Calculated properties

## indium(I) fluoride (Fm-3m, #225)
r2SCAN results
mass per unit volume: 5.401 g/cm3
avg. NN distance rNN: 2.740 Å
length of lattice vector a: 5.480 Å
average distance from the In site to its 6 nearest neighbors: 2.740 Å

## VFe8 (I4/mmm, #139), +1.5% (001) biaxial strain, out-of-plane dimension fixed
r2SCAN results
remark: doubtful
calculated E_gap: 0.00 eV

## Sn4P5 (C2/m, #12)
MS-B86bl results
remark: doubtful: it includes the strain energy of another functional's geometry
ΔHf: 0.21 eV atom⁻¹

## carbon dioxide (Cmce, #64), at 0.5 GPa
LDA results
V/N: 11.8 Å³/atom
measured: CO2 (Pa-3) at ambient pressure: volume 14.82 Å³/atom (150 K, diffraction)

## Mn3Ag2 (I4/mmm, #139)
HSE06 results
V/N: 17.9 Å³/atom

## NbRuN (P4/nmm, #129)
MACE-MPA-0 (machine-learned potential) results
remark: without LO-TO splitting
highest Γ-point phonon frequency: 445 cm-1

## Kr (P63/mmc), +2% uniaxial strain along [1-100], other dimensions held
ωB97X results
calculated minimum direct band gap: 12.91 eV
measured: unstrained Kr (solid, Fm-3m): band gap 11.61 eV

## Au3Cd (I4/mmm, #139), lattice parameters set to Au3In values
r2SCAN results
density of states within about 0.2 eV of the Fermi energy: 0.278 states/eV per atom
avg. Fermi velocity vF: 13.89 10⁵ m/s

## MgPbSSe (R3m, #160), uniaxial [0001] strain of -2.4%
HSE06@PBE results
calculated E_gap: 1.32 eV

## CaCu2O3 (Pmmn)
r²SCAN+D3(BJ)-ATM results
density of states within about 0.4 eV of the Fermi energy: 0.277 states/eV per atom

## TiSn3S8 (R-3m, #166), -2% (11-20) biaxial strain
LDA results
calculated E_gap: 0.22 eV

## Y4Ru2NiGa (R-3m)
SevenNet-0 (machine-learned potential) results
bulk elastic modulus: 88 GPa

## AgCuBr6 (R-3, #148)
r2SCAN results
V/N: 27.0 Å³/atom

## C4H6O2 (Fdd2, #43)
r²SCAN+D3(BJ) results
calculated E_gap: 5.19 eV

## TiCuB (R-3m, #166)
LAK results
calculated E_gap: 0.00 eV

## Au2InSn (Pmmn, #59), starting from the P21/m structure
PBEsol results
mass per unit volume: 11.80 g/cm3
avg. NN distance rNN: 2.805 Å
length of lattice vector a: 4.244 Å
b: 5.596 Å
lattice constant c: 7.432 Å
shortest interatomic distance involving Au: 2.783 Å

## HfTiGe2O8 (I-4, #82), -1.6% (001) biaxial strain
rSCAN results
V/N: 9.7 Å³/atom

## CuAgCdSiSe2Te2 (Ama2)
r2SCAN results
V/N: 26.7 Å³/atom

## Sb2AsTe (C2/m, #12), P2/m-type order, 50% pairs of dissimilar atoms
mTASK results
remark: doubtful: a label or description may not fit the structure that was computed
density of states within about 0.4 eV of the Fermi energy: 0.489 states/eV per atom

## HfPdCdAl (F-43m, #216)
SCAN results
ΔHf: -0.45 eV atom⁻¹

## LaOs2Zn2C (P4/mmm)
vdW-DF-cx results
V/N: 15.7 Å³/atom

## L12 Pd3Sn (Pm-3m)
r2SCAN results
bulk elastic modulus: 168 GPa

## Nb2MoAl7Co (Cm, #8)
HSE06 results
ΔHf: -0.27 eV atom⁻¹

## Zr4LiC2Bi (P-6m2)
PBEsol results
R(589 nm): 46.70 %
n(589 nm): 2.360
k (589 nm): 2.534
n(193 nm): 1.678
k (193 nm): 2.057

## HfMo3Ti2N6 (P3m1)
MACE-MPA-0 (machine-learned potential) results
ΔHf: -0.91 eV atom⁻¹

## BaSnHf2O6 (Fm-3m)
r²SCAN+rVV10 results
hole effective mass (harmonic mean over directions): 0.888 m_e

## Co2B3 (P63/mmc, #194)
PET-OMat-S (machine-learned potential) results
lowest zone-centre optic mode frequency (negative when imaginary): 153.8 cm-1

## Au3TeSe3Br (R3m, #160)
TASK results
calculated E_gap: 1.11 eV

## KNaTa2O6 (Amm2, #38), +1.5% (001) biaxial strain
MACE-MPA-0 (machine-learned potential) results
V/N: 13.1 Å³/atom

## FeNi3S4 (P-43m), +2% biaxial strain in the (001) plane
PBEsol results
density of states within about 0.2 eV of the Fermi energy: 0.578 states/eV per atom
spin polarization near the Fermi level: 45.69 %
largest on-site spin moment: 0.803 Bohr magnetons
magnetocrystalline anisotropy energy (positive for an easy axis): -0.003 meV/atom
magneto-crystalline anisotropy energy (MAE) per volume (positive values favour an easy axis): -0.026 MJ/m³
orbital part of the moment on the most strongly magnetic element: -0.007 Bohr magnetons

## TiNbMoAl2 (P-1, #2), uniaxial [001] strain of -1%
PET-OMAD-S (machine-learned potential) results
V/N: 15.8 Å³/atom

## Al5B2P5As2 (Imm2, #44)
MACE-MPA-0 (machine-learned potential) results
Debye characteristic temperature from elastic data: 463.4 K